Simulation summary

wurtzite CdTe(10-10) surface, 15.8 Å thick by vdW-DF-cx → electron affinity χ 4.28 eV; vs experiment: CdTe (F-43m): electron affinity = 4.28 eV
CaAlSiH(11-20) surface [P3m1, no. 156], 4.1 Å thick by HSE06 hybrid DFT → electron affinity χ 3.31 eV